First-principles data

Q: What does WC give for cubic scandium mononitride ((001) in-plane biaxial strain of +1.2%)?
A: The energy difference ΔE with respect to the unstrained lattice is 4.744 meV/atom and the ⟨σ_∥⟩ (tension positive) is 5.469 GPa.

Task: estimate the revTPSS result for CsCl-type InRh (space group Pm-3m).
Answer: density of electronic states g(E) within roughly 0.2 eV on either side of the Fermi level 0.545 states/eV per atom and Fermi velocity averaged over the Fermi surface 4.095 10⁵ m/s

Q: What does DFT-PBE give for fluorite-type nickel disilicide (uniaxial strain ∥ [001]: +2.4%, transverse dimensions constant)?
A: The lowest Γ-point phonon frequency excluding acoustic modes (imaginary reported as negative) is 282.0 cm^-1.

Q: What does PBEsol+D3(BJ) give for hexagonal BiTeF (space group #186)?
A: The C13 is 28.37 GPa, the C33 is 56.43 GPa, the C44 is 2.74 GPa and the ν (Hill average) is 0.395.

Q: What does DFT-PBEsol give for orthorhombic ZnSn (space group #61)?
A: The calculated band gap E_g is 0.00 eV.

Task: estimate the PET-OMAD-S (machine-learned potential) result for tetragonal Na4CdTl3 (space group #115).
Answer: lowest Γ-point phonon frequency excluding acoustic modes (imaginary reported as negative) 20.62 cm^-1

Q: What does DFT (LDA) give for WMoS2Te2 (space group P-6m2) (+1.6% biaxial strain in the (0001) plane) (remark: without LO-TO splitting)?
A: The highest Γ-point phonon frequency is 424 cm^-1.

Task: estimate the rVV10 result for GeBi3SbTe7 (space group P3m1).
Answer: C13 25.12 GPa, C33 47.02 GPa and C44 28.75 GPa

Q: What does GFN1-xTB (tight binding) give for zinc blende aluminium phosphide ((001) in-plane biaxial strain of +1.6%)?
A: The atomic volume is 21.8 Å^3/atom.

Task: estimate the DFT-HSE06 result for 2H-indium(III) arsenide.
Answer: calculated direct band gap 0.503 eV
In experiments on InAs (wurtzite, P63mc), the band gap is 0.48 eV (nanostructure, 10 K, polarized photocurrent spectroscopy).

Q: What does DFT-PBEsol give for a two-dimensional structure of CuAlAsI (under an in-plane biaxial strain of +1.2%)?
A: The density of electronic states g(E) within roughly 0.2 eV on either side of the Fermi level is 0.527 states/eV per atom.

Q: What does PBE+D3(BJ) give for trigonal sulphur (space group #154)?
A: The calculated direct band gap is 2.197 eV.

Task: estimate the DFT-PBEsol result for monoclinic ordered Hf0.25Ti0.75O2 (space group #12).
Answer: atomic volume 10.8 Å^3/atom

Task: estimate the DFT-r2SCAN result for orthorhombic MgCrNiO4 (space group #59).
Answer: net magnetic moment μ 0.57 μB/atom

Task: estimate the DFT (LDA) result for a sheet of TiSe2 (+3% biaxial strain in its plane).
Answer: workfunction 5.61 eV

Q: What does DFT-PBE give for orthorhombic AuGaAsCl (space group #24)?
A: The atomic volume is 27.9 Å^3/atom.